At the PBE+U level, Eu2Pt9Ga (Cmmm) shows a formation enthalpy of -0.6 eV atom⁻¹.

According to PET-MAD-S 1.6 (machine-learned potential), TiZr3Hf2N6 (#8) (+1.5% biaxial strain in the (001) plane, other dimensions held) has a strain energy Es of 8.284 meV atom⁻¹ and a mean in-plane stress σ∥ (positive = tensile) of 7.336 GPa.

In experiments on CuAlTe2 (I-42d) at ambient pressure, the band gap is 2.06 eV. According to PBEsol, CuAlTe2 (P3m1) (at 2 GPa) has a calculated energy band gap of 0.0 eV.

At the LDA level, Sn4Si4C5Ge3 (#156) shows a V/N of 16 Å³ per atom.

According to PBE, InScO3 (P63/mmc) has a V/N of 13 Å³ per atom.

At the PBEsol level, a free-standing 2D crystal of SnNbTe4 shows a workfunction of 5.1 eV.

At the PBEsol level, pyrochlore Mn2Y2O7 (+2% biaxial strain in the (110) plane) (remark: doubtful) shows an average electron effective mass of 1.08 m_e.

According to EAM (force field), Ni2CoFe (#51) (-0.8% biaxial strain in the (001) plane) has a strain energy Es of 1.313 meV atom⁻¹ and a mean in-plane stress σ∥ (positive = tensile) of -2.502 GPa.

At the r2SCAN level, a free-standing 2D crystal of Ga4Se3S shows a formation enthalpy of -0.7 eV atom⁻¹.

According to SCAN, a sheet of NbTe2 has a workfunction of 4.7 eV.

According to PET-OMAD-S (machine-learned potential), InSc2Y2N5 (#160) has a V/N of 13 Å³ per atom.

Experiment gives PbCsBr3 (Pm-3m) a volume of 40.45 Å³/atom (diffraction). At the PBEsol level, alpha-PbCsBr3 shows a V/N of 40 Å³ per atom.

According to PET-OMat-S (machine-learned potential), SnTi3S8 (#115) has a V/N of 20 Å³ per atom.

According to r2SCAN, LiFe6P4 (P-6m2) (remark: doubtful) has a formation enthalpy of -0.4 eV atom⁻¹.

Experiment gives BiOI (P4/nmm) a band gap of 1.7 eV (matlockite, indirect, approximate value). According to GW (G0W0@PBE), tetragonal BiOI (P4/nmm) has a calculated energy band gap of 2.4 eV.

According to PW91, Fe2ScIn3S8 (R-3m) has a magnetic moment per atom of 0.6 μB per atom.